Calculated properties

| Crystal | Space group | Case | Theory | Remark | Result | expt. |
|---|---|---|---|---|---|---|
| MnNiAl₂ | P4/mmm, No. 123 | neutral manganese antisite on the nickel site, supercell of 32 atoms | DFT-PBEsol | - | DOS within ~0.4 eV of EF 0.650 states/eV per atom; spin polarization near the Fermi level -42.59 %; M_tot per cell 10.92 Bohr magnetons; max. atomic spin moment ms 2.138 Bohr magnetons | - |
| AlN (aluminum nitride) | Fm3̄m, No. 225 | (001) face, film 14.2 angstroms in thickness | MACE-MPA-0 (machine-learned potential) | - | specific surface energy 1.3 J m-2 | - |
| Ag3ClF2 | I4/mmm | - | DFT-PBE | doubtful: the cell and its end members may not have kept one structure | AgF–AgCl mixing energy (Fm3̄m endmembers as reference) 16.15 meV atom⁻¹ | - |
| B3PAsSb | P3m1 | (11-20) surface, 3.4 Å film | DFT (LDA) | - | conduction band minimum below the vacuum level 4.4 eV | - |
| ordered In₀.₅Al₀.₅N | P3m1, No. 156 | tin-for-indium substitution (site 3 of 3), on 1 of 9 sublattice sites | DFT (r2SCAN) | - | lattice constant a 3.313 Å; cell parameter along the c axis 16.41 Å; mean dopant–neighbour distance over the 4 closest atoms 2.076 Å; relative change in volume per atom 0.469 % | - |
| Ti₂CrN₃ | P3̄m1, No. 164 | tin-for-titanium substitution, on 1 of 8 sublattice sites | DFT-PBEsol | - | lattice constant a 3.007 Å; cell parameter along the c axis 7.103 Å; mean dopant–neighbour distance over the 6 closest atoms 2.146 Å; relative change in volume per atom 3.168 % | - |
| Ni3GeSi2 | Pmmn | - | DFT-PBE | - | lowest optical-branch frequency at the BZ center (negative for an imaginary mode) 110.9 cm^-1 | - |
| (100)-oriented rutile-type silicon dioxide surface | - | film 10.5 angstroms in thickness | SevenNet-l3i5+D3(BJ) (machine-learned potential) | - | specific surface energy 1.5 J m-2 | SiO2 (phase not stated): mean surface energy 0.307 J/m² (silica) |
| TiN (titanium mononitride) | - | - | WC | - | DOS within ~0.4 eV of EF 0.428 states/eV per atom | - |
| (110)-oriented VPtSi surface | F4̄3m, No. 216 | film 4.1 angstroms in thickness | DFT-PBEsol | - | average nearest-neighbor distance 2.391 Å; z_max − z_min of the slab's atomic positions 2.030 Å; smallest interatomic separation 2.373 Å | - |
| Ge2SbGaTe5 | P3m1 | neutral Te vacancy (next to 6 Ge), 36-atom cell, from the pure elements | PET-OMat-S (machine-learned potential) | doubtful: it includes the strain energy of another functional's geometry | formation enthalpy 1.3 eV | - |
| ZrTiSi2 | Pmn21 | (100) surface, 5.6 Å film | DFT (r2SCAN) | - | vacuum work function 3.9 eV | - |
| Mg3ZnO4 | Pm-3m | - | PBE0 | doubtful: it includes the strain energy of another functional's geometry | MgO–ZnO mixing energy (Fm3̄m endmembers as reference) -3.045 meV atom⁻¹ | - |
| wakefieldite (yttrium orthovanadate) | - | (100) face, film 7.1 angstroms in thickness | PBE+U | - | ionisation energy 7.3 eV | - |
| Pt₃S₂Se₄ | P3m1, No. 156 | neutral sulfur vacancy (site 1 of 2), supercell of 36 atoms | DFT (LDA) | - | DOS within ~0.4 eV of EF 0.257 states/eV per atom | - |
| In3Ga9Te2SeS9 | P31m | neutral Ga-on-S antisite (site 2 of 4), 24-atom cell | hybrid DFT (HSE06) | - | theoretical maximum gap around the Fermi energy 0.911 eV; theoretical ε(lowest unoccupied) − ε(highest occupied) 0.000 eV | - |
| (001)-oriented MnP-type palladium monogermanide surface | Pnma, No. 62 | film 12.4 angstroms in thickness | DFT-PBEsol | - | DOS within ~0.2 eV of EF 0.399 states/eV per atom | - |
| TiNiSi₂ | Pmn2₁, No. 31 | - | MACE-MPA-0 (machine-learned potential) | - | enthalpy of formation -0.6 eV per atom | - |
| NbSSe | P-6m2 | Te substituting for Se, 1 in 8 | PBE+D3(BJ) | doubtful | DOS within ~0.4 eV of EF 0.718 states/eV per atom | - |
| ZrPtSi | Pnma | (001) surface, 11.3 Å film | rev-vdW-DF2 | doubtful: it includes the strain energy of another functional's geometry | specific surface energy 2.6 J m-2 | - |
| (010)-oriented CoCuSi₂ surface | Pmn2₁, No. 31 | film 15.5 angstroms in thickness | DFT-PBEsol | - | specific surface energy 2.0 J m-2 | - |
| Mg₆SiGe₂ | Immm, No. 71 | - | PET-OMAD-S (machine-learned potential) | - | cell volume per atom 21 Å3/atom | - |
| Sn₂Ge₂Se₂STe | Pm, No. 6 | - | hybrid DFT (HSE06) | doubtful: it includes the strain energy of another functional's geometry | Sn₂Ge₂Se₃Te–Sn₂Ge₂S₃Te mixing energy (Pm endmembers as reference) -1.649 meV atom⁻¹ | - |
| face-centered cubic cobalt | - | - | CHGNet 0.3.0 (machine-learned potential) | - | cell volume per atom 11 Å3/atom | volume 11.17 Å³/atom (diffraction) |